Within GGA-PBEsol, B2 LiAg (remark: without LO-TO splitting) is found to have a top optical phonon of 339 cm-1.
Within PET-OMAD-S (machine-learned potential), CdZnS2 in No. 115 (remark: without LO-TO splitting) is found to have a top optical phonon of 312 cm-1.
Within GGA-PBEsol, low quartz (silicon(IV) oxide) ((0001) biaxial strain, ε = +1.5%) (remark: without LO-TO splitting) is found to have a top optical phonon of 1145 cm-1. In the lab, unstrained SiO2 (P3221) shows a highest zone-centre phonon of 1157 cm⁻¹ (1.5 K, infrared reflectivity fit).
Within GGA-PBEsol, cubic zirconium(IV) carbide (remark: without LO-TO splitting) is found to have a top optical phonon of 442 cm-1. Measurements on it find a zone-centre TO phonon of 13 THz (zone-centre optical mode, TO and LO not distinguished).